First-principles data

InGa<sub>2</sub>AlO<sub>6</sub> (space group Cm), uniaxial [010] strain of +3%, laterally clamped by DFT-LDA (remark: doubtful) -> hole conductivity effective mass (directional harmonic mean) 0.883 m0
Sn<sub>3</sub>ZnO<sub>4</sub> (space group R3m), under 2 GPa by rev-vdW-DF2 -> CBM effective mass 0.67 m0
Cr (elemental chromium) (space group Fm-3m) by GGA-PBE -> average volume per atom 12 A^3/atom; vs lab value: volume 12.46 Å³/atom (diffraction)
Pd (space group Fm-3m) by GGA-PBEsol -> ρ<sub>calc</sub> 12.10 g/cm^3, average distance from each atom to its closest neighbor 2.744 Å, cell length a 3.881 Å, shortest interatomic distance involving Pd 2.744 Å; vs lab value: density 12 g/cm³ (at STP), a = 3.89 Å (fcc, 298 K)
TiS2 (space group P-3m1) by GGA-PBE -> average v<sub>F</sub> 3.357 10⁵ m/s
CdCoBr<sub>4</sub>, 2D sheet, biaxial strain ε<sub>∥</sub> = +2% by GGA-PBE -> ionization potential (IP) 6.3 eV
FeCo<sub>3</sub>PtNi<sub>3</sub> (space group P-4m2) by GGA-PBE -> DOS within ~0.2 eV of E<sub>F</sub> 1.022 states/eV per atom, spin polarisation near the Fermi level -67.24 %, largest on-site spin moment 2.759 μ_B
CuTe<sub>2</sub>Cl, 2D sheet by GGA-PBEsol -> cell length a 5.067 Å, b-axis length 7.960 Å, average distance from each atom to its closest neighbor 2.404 Å, distance between the outermost atomic planes 2.797 Å, shortest Te–neighbor distance in the first coordination shell 2.511 Å, maximum distance from Te to its first-shell neighbors 2.834 Å
HfZrSe<sub>4</sub>, 2D sheet, uniaxial ΔL/L<sub>0</sub> = -1.2% along the in-plane direction orthogonal to a shortest lattice vector by GGA-PBE -> ionization potential (IP) 5.4 eV
Sc<sub>4</sub>InN<sub>5</sub> (space group R-3m) by MACE-MPA-0 (machine-learned potential) -> lowest optical-branch frequency at the BZ center (negative for an imaginary mode) 88.87 cm^-1
K6Cr2O7 (space group P21/c) by PBE+U -> average volume per atom 19 A^3/atom
PtNiGeSi (space group P4mm) by r2SCAN meta-GGA (remark: doubtful: it includes the strain energy of another functional's geometry) -> formation energy -0.3 eV atom⁻¹